## La1 O4 Sr1 V1 (space group Aem2, No. 39)
r2SCAN results
maximum atom-resolved spin moment: 1.800 μ_B

## CoZrH3 (space group Cmcm), spins ferromagnetic
LDA (VWN) results
remark: doubtful
maximum atom-resolved spin moment: 0.000 μ_B

## Co1 Ni5 O6 (space group P-3m1, No. 164), +2.4% (0001) biaxial strain
HSE06 results
maximum atom-resolved spin moment: 2.655 μ_B

## Ba3 Mn2 O9 Ti1 (space group Cmm2, No. 35)
r2SCAN results
maximum atom-resolved spin moment: 2.900 μ_B

## NaLiV4O10 (space group Pm)
r2SCAN results
maximum atom-resolved spin moment: 0.930 μ_B

## VNbO2F3 (space group P-1)
r2SCAN results
maximum atom-resolved spin moment: 1.850 μ_B

## Cd1 Mn3 Se4 (space group P3m1, No. 156), +1.6% (0001) biaxial strain
r2SCAN results
maximum atom-resolved spin moment: 4.497 μ_B

## F7 In1 Li2 Ni1 (space group Imma, No. 74)
r2SCAN results
maximum atom-resolved spin moment: 1.750 μ_B

## Cd10 Cu3 Fe1 (space group P6_3/mmc, No. 194)
PBE results
maximum atom-resolved spin moment: 2.360 μ_B

## Sc5Cr2B2C5 (space group Cmmm)
PBE results
maximum atom-resolved spin moment: 0.000 μ_B

## Mg1 Ni1 O8 V4 (space group Cc, No. 9)
PBE+U results
maximum atom-resolved spin moment: 1.880 μ_B

## stannite-type Cu2MnSnS4, +1.5% (100) biaxial strain, out-of-plane dimension fixed
WC results
maximum atom-resolved spin moment: 4.295 μ_B
measured: unstrained Cu2MnSnS4 (I-42m): ordered moment = 4.28 μB (single crystal, for Mn, 2 K, single-crystal neutron diffraction)

## F1 Gd1 O3 Te1 (space group P-1, No. 2)
PBE+U results
maximum atom-resolved spin moment: 6.840 μ_B

## EuSnN2 (space group P3m1)
HSEsol results
maximum atom-resolved spin moment: 6.365 μ_B

## hexagonal Gd2O3, +2% (0001) biaxial strain
PBEsol results
maximum atom-resolved spin moment: 6.779 μ_B
elastic strain energy: 8.620 meV per atom
average in-plane stress (tensile positive): 5.046 GPa

## CsGd2Ag3Te5 (space group Cmcm)
PBE+U results
maximum atom-resolved spin moment: 6.890 μ_B

## CuCl2, sheet, -3% uniaxial strain in its plane, at right angles to a shortest lattice vector
r2SCAN results
maximum atom-resolved spin moment: 0.546 μ_B

## Ir1 Li3 Ni1 O5 (space group P-1, No. 2)
PBE+U results
maximum atom-resolved spin moment: 1.730 μ_B

## Na2NiTiO4 (space group P2/m), +1.5% biaxial strain in the (100) plane, other dimensions held
PBEsol+U results
maximum atom-resolved spin moment: 1.745 μ_B

## RbCo2F6 (space group Imma)
r2SCAN results
maximum atom-resolved spin moment: 3.120 μ_B

## Ba2TiMnO6 (space group Fm-3m)
PBE results
remark: not the ground state
maximum atom-resolved spin moment: 2.702 μ_B

## Co2 O8 W1 Zr1 (space group Amm2, No. 38)
r2SCAN results
remark: not the ground state
maximum atom-resolved spin moment: 2.789 μ_B

## Ba1 Co4 O7 Y1 (space group Cmc2_1, No. 36)
r2SCAN results
maximum atom-resolved spin moment: 2.800 μ_B
measured: Ba1 Co4 O7 Y1 (orthorhombic Pbn2_1, Pna21): ordered moment = 2.19 μB (for Co, 2 K, Co in kagome layers, neutron diffraction)

## Fe4Pd7Cu17 (space group P4/mmm)
PBE results
maximum atom-resolved spin moment: 2.850 μ_B

## Cr1 F6 Nb1 (space group I4/mmm, No. 139), +1.5% (001) biaxial strain
PBE results
maximum atom-resolved spin moment: 3.651 μ_B
elastic strain energy: 4.700 meV per atom
average in-plane stress (tensile positive): 3.179 GPa

## Mn3 O8 P2 (space group P2_1/c, No. 14)
PBE+U results
maximum atom-resolved spin moment: 4.660 μ_B

## La1 O12 V5 (space group R-3m, No. 166)
PBE+U results
maximum atom-resolved spin moment: 1.090 μ_B

## K3 Ni2 O4 (space group Cmcm, No. 63)
PBE+U results
maximum atom-resolved spin moment: 1.040 μ_B

## Br5 Co1 Cs3 (space group I4/mcm, No. 140), -1% (001) biaxial strain
rSCAN results
maximum atom-resolved spin moment: 2.460 μ_B

## ordered MnSe0.25Te0.75 (space group P4mm, No. 99), +1% (001) biaxial strain, out-of-plane dimension fixed
rev-vdW-DF2 results
maximum atom-resolved spin moment: 3.611 μ_B
elastic strain energy: 0.771 meV per atom
average in-plane stress (tensile positive): 0.577 GPa

## Ba2TiRuO6 (space group Fm-3m), started as I4/m
HSE06 results
remark: doubtful
maximum atom-resolved spin moment: 1.197 μ_B

## Co2 Na2 O7 Si2 (space group Ama2, No. 40)
PBE+U results
maximum atom-resolved spin moment: 2.690 μ_B